Computed values

Within r2SCAN, lanthanum yttrium indium oxide (La3YIn4O12) (Pm) is found to have a volume of 13.8 Å³/atom.

TaWGeSi3 (P4mm) was studied in HSE06, where its formation energy equals -0.30 eV/atom.

Experiment gives unstrained InGaS3 (P61) a band gap of 2.73 eV (imaging spectroscopic ellipsometry). indium gallium sulfide (InGaS3) (Cmc21) (biaxial ε_∥ = -0.75%, (010) plane) was studied in HSE12+SOC, where its calculated band gap equals 3.21 eV.

lutetium hafnium nitride (LuHfN) (P-6m2) was studied in LDA (VWN), where its density of states within about 0.2 eV of the Fermi level equals 0.386 states/eV per atom.